DFT results

r²SCAN gives NiAs-type IrSb an enthalpy of formation of -0.23 eV/atom.
r²SCAN predicts that tetragonal ordered HgTe<sub>0.75</sub>S<sub>0.25</sub> in I-42m, tetragonal has an enthalpy of formation of -0.19 eV/atom.
r²SCAN gives orthorhombic Ru<sub>3</sub>Co<sub>5</sub> in Cmmm, orthorhombic an enthalpy of formation of 0.21 eV/atom.
r²SCAN gives chalcopyrite copper indium sulfide an enthalpy of formation of -0.64 eV/atom. Experimentally, it has a formation enthalpy of -0.574 eV per atom (give or take 0.034, from 902 to 1,110 K, by Knudsen-cell mass spectrometry).
r²SCAN gives orthorhombic Mn<sub>2</sub>ScSiC in Cmcm, orthorhombic an enthalpy of formation of -0.45 eV/atom.
HSEsol predicts that monoclinic Ag<sub>2</sub>TiO<sub>3</sub> (silver titanate) in C2/c, monoclinic has an enthalpy of formation of -1.65 eV/atom.
r²SCAN predicts that orthorhombic lanthanum indate (non-spin-polarized) has an enthalpy of formation of -2.80 eV/atom.
r²SCAN predicts that Ag4Ga in I4/m has an enthalpy of formation of 0.01 eV/atom.